First-principles data

When TlLa4Te3 (space group I4/mmm) is calculated with r2SCAN+rVV10, the calculated density is 6.96 g cm⁻³, the energy above the convex hull of competing phases is -9 meV per atom, the energy of cohesion is 4.90 eV/atom and the electronic density of states at the Fermi level N(EF) is 0.37 per eV per atom.
When Mg3SeS2 (space group P-3m1) (temperature: 900, bands: hse06, carriers: holes, doping: 19) is calculated with AMSET without the carriers' screening of phonons (r2SCAN's bands fitted to HSE06's, with spin-orbit coupling), the hole mobility at 900 K (AMSET) is 3 cm² V⁻¹ s⁻¹, the μh (AMSET, 900 K, second-best axis) is 4 cm² V⁻¹ s⁻¹, the Fröhlich scattering fraction for holes in the impurity-free crystal at 900 K is 92 %, the 1/τ_POP (holes, pure crystal, 900 K) is 618.9 per ps, the hole drift mobility μ computed using AMSET at a carrier density of 10¹⁹ cm⁻³ and 900 K is 2 cm² V⁻¹ s⁻¹ and the hole conductivity σp from AMSET (10¹⁹ holes/cm³, 900 K) is 4 S/cm.
We ran DFT (r2SCAN) on the ThCo2Ge2(116) surface (space group I4/mmm) and found that its surface formation energy is 1.46 J m⁻².
We ran r2SCAN+rVV10 on Ba2AsI (space group R-3m) and found that its lattice thermal conductivity along the most conductive direction at room temperature (BTE, r2SCAN) is 2.32 W/m-K.
When Tm5Ni2Pd (space group I4/mcm) is calculated with DFT (r2SCAN) (remark: 4f moments left out), the magnetic moment is 0.00 μ_B/atom.
In the lab, Mg2Si (Fm-3m) shows a volume of 21.34 Å³/atom (diffraction). We ran r2SCAN+rVV10 on Mg2Si (space group Fm-3m) and found that its cell volume per atom is 21.1 Å³ per atom.
When Hf3Se2 (space group P63/mmc) is calculated with vdW-DF-cx, the calculated density is 11.62 g cm⁻³, the energy above the convex hull of competing phases is -2 meV per atom and the electronic density of states at the Fermi level N(EF) is 0.22 per eV per atom.
When Al4CO4 (space group Cmc21) is calculated with DD-r2SCANH, the theoretical VBM–CBM gap is 6.62 eV.
We ran r2SCAN+rVV10 on InGa2Te3 (space group C2/m) and found that its theoretical VBM–CBM gap is 1.26 eV.
When RbCu5S3 (space group Pmma) is calculated with hybrid DFT (HSE06), the theoretical Eg (direct) is 1.17 eV.
We ran r2SCAN, from the Fermi surface on Ba3Bi4O12 (space group Im-3m) and found that its mean plasma energy ħω_p is 3.16 eV.
When Sr2Au3As (space group Imm2) is calculated with r2SCAN+rVV10, the ωp,mid/ωp,max (principal values) is 0.83, the solar absorptance of a flat surface is 53 %, the luminous transmittance in daylight (10 nm film) is 30 %, the LSPR quality factor −ε′/ε″ (λ = 1550 nm) is 0.30, the optical reflectance for 1550 nm light is 48 % and the absolute reflectance anisotropy between polarizations at 1550 nm is 46 points.
When Ag2BeGeO4 (space group Pc) (temperature: 300, bands: hse06, carriers: holes, doping: 19) is calculated with phonons at Γ and the response to a field (r2SCAN), the zero-frequency dielectric constant ε(0) given to AMSET is 10.0 and the effective polar optical phonon energy ħω_po is 45 meV.
When Tb2Fe5Co12 (space group R-3m) is calculated with DFT (r2SCAN), the calculated density is 8.81 g cm⁻³, the energy above the convex hull of competing phases is 87 meV per atom and the electronic density of states at the Fermi level N(EF) is 0.79 per eV per atom.
We ran DFT (r2SCAN) on C14 ReBe2 and found that its E_form is -0.41 eV/atom.
When Ga2Te3 (space group Cc) is calculated with Meep, on r2SCAN with the gap of HSE06, the metalens zone efficiency at 532 nm is 9.9 %.
We ran r2SCAN+rVV10 on La4Sb2Te (space group I-42d) and found that its cell volume per atom is 32.0 Å³ per atom.
When Ca2AgIn (space group Fm-3m) is calculated with r2SCAN, with independent particles, the extinction coefficient k of the film at 193 nm is 1.58, the Re(ñ) of the film at 193 nm is 1.10 and the thickness giving an optical density (OD) of 3 at a wavelength of 193 nm is 71 nm.
We ran r2SCAN+rVV10 on CaMg2P2 (space group P-3m1) and found that its cell volume per atom is 21.4 Å³ per atom.
We ran r2SCAN+rVV10 on CsRbSe5 (space group P212121) and found that its calculated density is 4.46 g cm⁻³, its energy above the convex hull of competing phases is -1 meV per atom and its energy of cohesion is 2.89 eV/atom.
When N2O (space group Pnma) is calculated with rev-vdW-DF2, the theoretical VBM–CBM gap is 5.89 eV.
We ran hybrid DFT (HSE06) on Li3YS3 (space group R-3) and found that its theoretical Eg (direct) is 4.32 eV.
When the Na5YO4(011) surface (space group Immm) is calculated with DFT (r2SCAN), the ionization potential is 2.18 eV.
We ran DFT (r2SCAN) on the (31-1) surface of Ca2Zr3O8 (space group C2/m) and found that its surface formation energy is 0.91 J m⁻².